Calculations on GeSiO4 [P321] with GGA-PBEsol yield an a-axis lattice constant of 5.104 Å, a ρ_calc of 2.701 g/cm³, a minimum first-shell coordination distance d_min of Si of 1.619 Å and a d_max from Si to its first coordination shell of 1.630 Å.
With GGA-PBEsol, we obtain for AuCo2Sn [#187] (FM state) an a-axis lattice constant of 3.995 Å, a length of lattice vector c of 4.678 Å, a ρ_calc of 11.13 g/cm³ and a mean nearest-neighbor separation of 2.451 Å.
Calculations on NiAs-type chromium monoantimonide [#194] with GGA-PBEsol yield an a-axis lattice constant of 3.945 Å, a length of lattice vector c of 5.733 Å, a ρ_calc of 7.469 g/cm³, a mean nearest-neighbor separation of 2.691 Å and a d_min(Cr–any atom) of 2.691 Å. In the lab, CrSb (P63/mmc) shows a = 4.14, c = 5.51 Å (hexagonal, X-ray diffraction) and a density of 7.11 g/cm³ (hexagonal, 298 K).
Calculations on A15 AuTa3 [#223] with GGA-PBEsol yield an a-axis lattice constant of 5.176 Å, a ρ_calc of 17.71 g/cm³, a mean nearest-neighbor separation of 2.665 Å, a minimum first-shell coordination distance d_min of Au of 2.894 Å and a d_max from Au to its first coordination shell of 2.894 Å. When AuTa3 (Pm-3n) is measured, a = 5.224 Å (A15).
With rev-vdW-DF2, we obtain for Cl4CrFe [#8] (under biaxial strain of -1.2% in the (001) plane) an a-axis lattice constant of 6.220 Å, a unit-cell edge length b of 3.417 Å, a length of lattice vector c of 11.71 Å, a ρ_calc of 3.337 g/cm³, a mean nearest-neighbor separation of 2.410 Å and a minimum first-shell coordination distance d_min of Fe of 2.446 Å.
With GGA-PBEsol, we obtain for O6SnSr2Zr [#83] (under biaxial strain of -0.5% in the (110) plane) an a-axis lattice constant of 5.704 Å, a length of lattice vector c of 4.136 Å, a ρ_calc of 5.938 g/cm³, a mean nearest-neighbor separation of 2.167 Å, a minimum first-shell coordination distance d_min of Sn of 2.042 Å and a d_max from Sn to its first coordination shell of 2.068 Å.
Calculations on GeSc2Se2Te2 [#160] with rVV10 yield an a-axis lattice constant of 3.991 Å, a length of lattice vector c of 41.42 Å, a ρ_calc of 5.020 g/cm³, a mean nearest-neighbor separation of 2.775 Å, a minimum first-shell coordination distance d_min of Ge of 2.777 Å and a d_max from Ge to its first coordination shell of 2.777 Å.
With PBE+D3(BJ), we obtain for ordered Hf0.8Zr0.2Se2 [#164] (under biaxial strain of -1.2% in the (0001) plane) an a-axis lattice constant of 3.678 Å, a length of lattice vector c of 30.47 Å, a ρ_calc of 7.420 g/cm³, a mean nearest-neighbor separation of 2.661 Å, a minimum first-shell coordination distance d_min of Hf of 2.658 Å and a d_max from Hf to its first coordination shell of 2.659 Å.
Calculations on Co2Al5 [P63/mmc] with r²SCAN yield an a-axis lattice constant of 7.605 Å, a length of lattice vector c of 7.513 Å, a ρ_calc of 4.462 g/cm³, a mean nearest-neighbor separation of 2.366 Å, a minimum first-shell coordination distance d_min of Co of 2.322 Å and a d_max from Co to its first coordination shell of 2.895 Å. In the lab, it shows a = 7.656, c = 7.593 Å and a density of 4.329 g/cm³ (X-ray).
Calculations on SnZrS2 [R-3m] (at 2 GPa) with GGA-PBEsol yield an a-axis lattice constant of 3.429 Å, a length of lattice vector c of 24.43 Å, a ρ_calc of 5.490 g/cm³, a mean nearest-neighbor separation of 2.701 Å, a minimum first-shell coordination distance d_min of S of 2.547 Å and a d_max from S to its first coordination shell of 2.547 Å.
With GGA-PBEsol, we obtain for BaCu3H2O10V2 [#12] an a-axis lattice constant of 10.18 Å, a unit-cell edge length b of 5.979 Å, a length of lattice vector c of 7.788 Å, a ρ_calc of 4.740 g/cm³, a mean nearest-neighbor separation of 1.626 Å and a β (conventional cell) of 119.0 deg. In the lab, it shows a = 10.273, b = 5.907, c = 7.721 Å (powder X-ray diffraction, on the paper's own axes). In the lab, BaCu3H2O10V2 (vesignieite, C2/c) shows a density of 4.69 g/cm³ (X-ray density).
With GGA-PBEsol, we obtain for Ag5Ba2LaS6 [#12] an a-axis lattice constant of 13.78 Å, a unit-cell edge length b of 4.225 Å, a length of lattice vector c of 11.03 Å, a ρ_calc of 5.937 g/cm³, a mean nearest-neighbor separation of 2.607 Å and a β (conventional cell) of 93.88 deg. Experimentally, it has a = 13.909, b = 4.229, c = 11.213 Å (single crystal, 115 K, single-crystal X-ray diffraction, on the paper's own axes).
With GGA-PBE, we obtain for ordered Mg0.25Cd0.5Zn0.25Te [#82] (under biaxial strain of +0.5% in the (001) plane) an a-axis lattice constant of 6.512 Å, a length of lattice vector c of 12.88 Å, a ρ_calc of 5.018 g/cm³, a mean nearest-neighbor separation of 2.751 Å, a minimum first-shell coordination distance d_min of Mg of 2.814 Å and a d_max from Mg to its first coordination shell of 2.814 Å.
With GGA-PBE, we obtain for Fe3Co2Ni7 [Pmmm] an a-axis lattice constant of 3.512 Å, a unit-cell edge length b of 3.594 Å, a length of lattice vector c of 10.52 Å, a ρ_calc of 8.706 g/cm³, a mean nearest-neighbor separation of 2.476 Å and a minimum first-shell coordination distance d_min of Fe of 2.462 Å.
Calculations on B2Os2Th [#70] (under biaxial strain of +1.5% in the (010) plane) with r²SCAN yield an a-axis lattice constant of 6.693 Å, a unit-cell edge length b of 8.976 Å, a length of lattice vector c of 10.29 Å, a ρ_calc of 13.63 g/cm³, a mean nearest-neighbor separation of 2.265 Å and a minimum first-shell coordination distance d_min of B of 2.120 Å.
Calculations on Al2NbRu4Ti [#123] (under biaxial strain of +2% in the (001) plane) with r²SCAN yield an a-axis lattice constant of 4.403 Å, a length of lattice vector c of 6.017 Å, a ρ_calc of 8.529 g/cm³, a mean nearest-neighbor separation of 2.663 Å, a minimum first-shell coordination distance d_min of Al of 2.660 Å and a d_max from Al to its first coordination shell of 2.673 Å.